Simulation summary

crystal; symmetry; system; experiment; method; remark; result
Ti2SnO6; P-31m; -; -; M08-SO; -; calculated smallest direct gap 7.320 eV
monoclinic Ca6S5Se; C2/m; -1% uniaxial strain along [100]; -; GW (G₀W₀@PBEsol); -; calculated band gap 3.87 eV
monoclinic TiSeHI; Cm; -; -; DD-RSH-CAM; -; calculated band gap 1.65 eV
tetragonal SrSiAs2; I-42d; -; -; PET-OMat-S (machine-learned potential); -; "elastic constant C44 16.88 GPa; Poisson's ratio (Hill average) 0.331; longitudinal speed of sound in a polycrystal 3.922 km/s; transverse speed of sound in a polycrystal 1.973 km/s; elastic Debye temperature 222.4 K"
MgCdZn2Se4; P-42m; -; -; DFT (PBEsol); doubtful; static permittivity 9.7
tetragonal Zr2Pd2AlSb; I-42d; -; -; r2SCAN meta-GGA; -; energy of formation -0.86 eV/atom
tetragonal Ta2RuNiSn2; I-42d; -; -; MACE-MPA-0 (machine-learned potential); -; bulk modulus 184 GPa
tetragonal CaMgLaAg; P4mm; -; -; PET-OMat-S (machine-learned potential); -; lowest optical phonon at the zone centre (negative if imaginary) 78.15 cm⁻¹
rhombohedral Pb3CdS2Se2; R3m; +2.4% shear strain between [11-20] and [1-100]; -; DFT (PBEsol); -; "energy relative to the unstrained cell 1.004 meV/atom; shear stress 0.529 GPa"
scheelite-type ScVO4; I41/a; -1.5% biaxial strain in the (001) plane; unstrained ScVO4 (I41/amd): volume = 11.79 Å³/atom (296 K, diffraction); r2SCAN meta-GGA; -; volume 10.3 Å³/atom
HfZrRu2Sb2; P-4m2; -; -; MACE-MPA-0 (machine-learned potential); -; "elastic constant C44 4.83 GPa; Poisson's ratio (Hill average) 0.436; longitudinal speed of sound in a polycrystal 4.299 km/s; transverse speed of sound in a polycrystal 1.452 km/s; elastic Debye temperature 178.0 K"
orthorhombic In2Al3As3Sb2; Imm2; -; -; MS2; doubtful: it includes the strain energy of another functional's geometry; energy of formation -0.30 eV/atom